Computed values

As measured, KO3Br (R3m) has a volume of 16.95 Å³/atom (diffraction). At the DFT-PBEsol level, KO3Br (R3m, no. 160) shows a V/N of 16.6 Å³/atom. At the optB88-vdW level, FeNiB (Fmmm) (-1% biaxial strain in the (010) plane) shows a total magnetic moment per atom of 0.58 Bohr magnetons per atom. At the HSEsol level, a two-dimensional crystal of Ge2PBr (+1% in-plane biaxial strain) shows a calculated bandgap of 1.68 eV. According to PET-OMat-S (machine-learned potential), fluorite-type Al2Cu (Fm-3m, no. 225) (remark: without LO-TO splitting) has a top zone-centre optical mode of 272 cm^-1.